## TiFeLaSrO6 (1 1 0) (No. 216)
HSE06, as a correction to r²SCAN+U+rVV10 results
remark: a learned potential puts a cut that couldn't be used 0.19 J/m² lower; the crystal distorts in a learned potential
E_vac − E_VBM (HSE06): 7.05 eV
HSE06 electron affinity of the most stable surface: 3.64 eV

## MgSb2O6 (P42/mnm)
HSE results
computed lowest direct bandgap: 3.27 eV
expt.: optical gap 4.05 eV (the middle of three measurements from 3.86 to 4.3 eV, at an unstated temperature)

## SnZnCuAgTe4 (No. 82)
r²SCAN+rVV10 results
signed distance to the hull of all other phases (positive above): 17 meV/atom

## In2Si2O7 (No. 12), potassium interstitial
r²SCAN, against HSE06's band edges results
E_C − E_D: 0.80 eV
ionization energy of the deepest defect level, measured from the nearer band edge: 0.80 eV

## CaTeO4 (Pbcn)
r²SCAN+U, scaled to measurement results
Mn²⁺ emission energy (r2SCAN+U): 2.19 eV

## Ta2MoO6 (P-31m)
r²SCAN+U results
formation energy from the elements: -2.7 eV per atom

## Ra3GeO5 (No. 140)
r²SCAN results
single-particle level of the hole polaron measured from the VBM: 1.34 eV
self-trapping energy E_ST of a hole: 0.52 eV

## Hf4N5 (I4/m), interstitial B
r²SCAN results
binding energy for single-B insertion: -1.60 eV
effective volume of one added boron atom: -1.9 Å³
ΔM_tot of the cell on adding one B atom: 0.00 μB

## AlBa4Si3 (No. 25)
revTPSS results
atomic volume: 33 Å³/atom

## Ga3NbZr4 (No. 140)
r²SCAN results
atomic volume: 19 Å³/atom

## ordered MgGe0.5Si0.5N2 (No. 7)
r²SCAN results
formation energy from the elements: -1.0 eV per atom

## KGdSiS4 (P21/m)
HSE results
computed VBM–CBM gap: 3.5 eV